DFT results

ordered Ge4BiAs0.5P1.5 [#6] was studied in r2SCAN+rVV10, where its volume equals 20 Å³/atom. Within GGA-PBEsol, InZnCuSe3 [#8] is found to have a volume of 24 Å³/atom. VTiB2 [#26] (at 15 GPa) was studied in BEEF-vdW, where its volume equals 9 Å³/atom. Within EAM (force field), Mo4Ti3 [#139] (+1.6% (001) biaxial strain) is found to have a volume of 17 Å³/atom. SnCdCu2S2Se2 [#7] was studied in GGA-PBEsol, where its volume equals 22 Å³/atom. Within HSE, Ni5Co7 [#25] (remark: doubtful: the cell isn't fully relaxed) is found to have a volume of 12 Å³/atom. Within SevenNet-0 (machine-learned potential), BaIn2O4 [P21/m] is found to have a volume of 16 Å³/atom. Experimentally, BaIn2O4 (P21/c) has a volume of 14.68 Å³/atom (diffraction). Within PBE0, BeO [Fm-3m] is found to have a volume of 6 Å³/atom. As measured, BeO (P63mc) has a volume of 6.90 Å³/atom (diffraction). AgCu3O4 [#47] was studied in r²SCAN, where its volume equals 12 Å³/atom. ilmenite-type SnCdO3 (R-3 ordering, 25% unlike pairs) was studied in GGA-PBEsol, where its volume equals 13 Å³/atom. Within PET-OMAD-S+D3(BJ) (machine-learned potential), HfSn3S6Se2 [P3m1] (+3% biaxial strain in the (10-10) plane) is found to have a volume of 23 Å³/atom. ZnAu2SiSeTe3 [#1] was studied in r²SCAN, where its volume equals 30 Å³/atom. Within GGA-PBEsol, InRhF6 [R-3] is found to have a volume of 13 Å³/atom. Within HSE, LuAgRb2F6 [#225] is found to have a volume of 19 Å³/atom. Within HSE, SiSe2 [#20] is found to have a volume of 29 Å³/atom. Experimentally, SiSe2 (Ibam) has a volume of 28.25 Å³/atom (diffraction). Within HSE12s, Ni5Mn [#189] (remark: doubtful) is found to have a volume of 13 Å³/atom.